When Ru3GaGe2 (space group P63/mmc) is calculated with DFT (PBEsol), the volume is 16.4 Å³/atom.
We ran DFT (PBEsol) on orthorhombic V4CrMo (space group Cmmm) and found that its volume is 13.0 Å³/atom.
When monoclinic BaAs3 (space group C2/m) (-1% uniaxial strain along [001]) is calculated with DFT (r2SCAN), the volume is 27.9 Å³/atom.
When monoclinic AgCd2AlSe4 (space group Cm) (+1.5% uniaxial strain along [100]) is calculated with PET-OMat-S (machine-learned potential), the volume is 27.8 Å³/atom.
When GeCl2Br2 (space group C2/c) (at 4.5 GPa) is calculated with PET-OMat-S+D3(BJ) (machine-learned potential), the volume is 24.5 Å³/atom.
When Gd6CoTe2 (space group P-62m) (-2% uniaxial strain along [0001]) is calculated with MACE-MPA-0 (machine-learned potential), the volume is 26.9 Å³/atom.
When trigonal AuCd2SnBi (space group P3m1) is calculated with WC, the volume is 25.6 Å³/atom.
In experiments on C9H5F3MoO3 (P1) at ambient pressure, the volume is 12.06 Å³/atom (123 K, diffraction). We ran PET-OMat-S+D3(BJ) (machine-learned potential) on triclinic C9H5F3MoO3 (space group P1) (at 8 GPa) and found that its volume is 9.2 Å³/atom.